* La₃Mg₃Ni₂Zn (space group P6̄2m): DFT-r2SCAN net magnetization 0.00 μB/atom
* CaNi₂Ga (space group Fm3̄m): DFT-r2SCAN calculated E_gap 0.00 eV
* KYO₂ (space group R3̄m): DFT-r2SCAN volume 16.0 Å³ per atom
* YNi (space group Pm3̄m), (2 1 0) slab, no spin: DFT-PBE WF 3.28 eV
* Sr₂Mg₂CuP₃ (space group P6₃/mmc): DFT-HSE06 calculated min. direct gap 2.00 eV
* BiB₃O₆ (space group Pca2₁): DFT-r2SCAN volume 8.8 Å³ per atom [expt.: BiB3O6 (C2): volume = 11.13 Å³/atom (diffraction)]
* B2 CoAl (space group Pm-3m), (110) surface: DFT-PBE adsorption energy of atomic chlorine calculated with the PBE functional -1.30 eV
* LaLuSb₂ (space group R3̄m): r2SCAN+rVV10 net magnetization 0.00 μB/atom